1. Ni<sub>3</sub>Cu<sub>5</sub> (space group #10): SevenNet-0 (machine-learned potential) E<sub>f</sub> 0.03 eV atom⁻¹
2. In5GaP2As4 (space group Cm): DFT (PBEsol) (remark: doubtful: it includes the strain energy of another functional's geometry) E<sub>f</sub> -0.20 eV atom⁻¹
3. ScBN<sub>2</sub> (space group #8): DFT (LDA) E<sub>f</sub> -1.33 eV atom⁻¹
4. ordered Ni<sub>2</sub>Si<sub>0.5</sub>Ge<sub>0.5</sub> (space group #187): DFT (PBE) (remark: doubtful: it includes the strain energy of another functional's geometry) E<sub>f</sub> -0.37 eV atom⁻¹
5. Mg5S4Se (space group R3m): MACE-MPA-0 (machine-learned potential) E<sub>f</sub> -1.38 eV atom⁻¹
6. Cs<sub>2</sub>FeCdGe<sub>6</sub>N<sub>6</sub> (space group #225): DFT (PBEsol) (remark: doubtful: it includes the strain energy of another functional's geometry) E<sub>f</sub> 0.70 eV atom⁻¹
7. hexagonal dicobalt germanide: TPSS (remark: doubtful: it includes the strain energy of another functional's geometry) E<sub>f</sub> -0.14 eV atom⁻¹
8. stannite Cu2MnSnS4 (space group I-42m): DFT (PBE) (remark: doubtful: it includes the strain energy of another functional's geometry) E<sub>f</sub> -0.40 eV atom⁻¹
9. Sn<sub>2</sub>Si<sub>4</sub>C<sub>5</sub>Ge (space group #156): PET-MAD-S 1.6 (machine-learned potential) (remark: doubtful: it includes the strain energy of another functional's geometry) E<sub>f</sub> 0.17 eV atom⁻¹
10. Ni<sub>3</sub>GeSi<sub>2</sub> (space group #6): SevenNet-0 (machine-learned potential) E<sub>f</sub> -0.37 eV atom⁻¹
11. NbCu (space group #166): DFT (PBEsol) E<sub>f</sub> 0.25 eV atom⁻¹
12. kyanite (Al<sub>2</sub>SiO<sub>5</sub>): DFT (r2SCAN) (remark: doubtful: it includes the strain energy of another functional's geometry) E<sub>f</sub> -3.25 eV atom⁻¹; vs measured: formation enthalpy = -2594 kJ/mol (kyanite, 298 K)
13. FeCoPdNi (space group #47): PET-OMat-S (machine-learned potential) E<sub>f</sub> -0.03 eV atom⁻¹
14. rock-salt lanthanum nitride (space group #225): DFT (PBE) E<sub>f</sub> -1.31 eV atom⁻¹; vs measured: formation enthalpy = -72 kcal/mol (NaCl type)
15. honeycomb-ordered Na<sub>3</sub>SbNi<sub>2</sub>O<sub>6</sub>: PBE+U E<sub>f</sub> -1.80 eV atom⁻¹
16. AlCu (space group #194): MACE-MPA-0 (machine-learned potential) E<sub>f</sub> -0.04 eV atom⁻¹; vs measured: AlCu (C2/m): formation enthalpy = -0.206 eV/atom (298 K)
17. MgHg2ZnTe4 (space group Pmm2): DFT (PBEsol) E<sub>f</sub> -0.35 eV atom⁻¹
18. ordered ZnS<sub>0.5</sub>Se<sub>0.5</sub> (space group #156): BLYP E<sub>f</sub> -0.84 eV atom⁻¹
19. Fe3Ir4Ni2Si3 (space group P-3m1): DFT (PBE) E<sub>f</sub> -0.27 eV atom⁻¹
20. AuCdIn<sub>8</sub> (space group #21): PW91 E<sub>f</sub> -0.04 eV atom⁻¹
21. Hf<sub>6</sub>TaB<sub>7</sub> (space group #12): PET-OMat-S (machine-learned potential) E<sub>f</sub> -0.45 eV atom⁻¹
22. cubic strontium titanate, relaxed from Pm-3m: revPBE (remark: doubtful: it includes the strain energy of another functional's geometry) E<sub>f</sub> -2.93 eV atom⁻¹; vs measured: formation enthalpy = -1653 kJ/mol (perovskite, galvanic cell measurements)
23. GaAlO3 (space group R3m): SevenNet-0 (machine-learned potential) E<sub>f</sub> -2.42 eV atom⁻¹
24. TiNbCN (space group P4/mmm): AM05 (remark: doubtful: it includes the strain energy of another functional's geometry) E<sub>f</sub> -1.16 eV atom⁻¹
25. AgLi6BiO6 (space group R-3m): revPBE+D3(BJ) (remark: doubtful: it includes the strain energy of another functional's geometry) E<sub>f</sub> -1.52 eV atom⁻¹
26. Ti3C2Al (space group P63/mmc): PET-OMAD-S (machine-learned potential) E<sub>f</sub> -0.84 eV atom⁻¹
27. VScSe2Te2 (space group P-6m2, No. 187): PBE+D3(BJ) E<sub>f</sub> -0.70 eV atom⁻¹
28. ordered In<sub>0.25</sub>Ga<sub>0.5</sub>Al<sub>0.25</sub>Sb (space group #6): DFT (LDA) E<sub>f</sub> -0.14 eV atom⁻¹
29. Pb<sub>3</sub>GeTeSe<sub>3</sub> (space group #8): optB88-vdW (remark: doubtful: it includes the strain energy of another functional's geometry) E<sub>f</sub> -0.46 eV atom⁻¹
30. Ta<sub>2</sub>Nb<sub>2</sub>WC<sub>5</sub> (space group #166): PET-MAD-S 1.6 (machine-learned potential) E<sub>f</sub> -0.53 eV atom⁻¹
31. WSnTe<sub>4</sub> (space group #156): vdW-DF-cx (remark: doubtful: it includes the strain energy of another functional's geometry) E<sub>f</sub> 0.14 eV atom⁻¹
32. Fe3Sn2 (space group R-3m): SCAN (remark: doubtful: it includes the strain energy of another functional's geometry) E<sub>f</sub> 0.00 eV atom⁻¹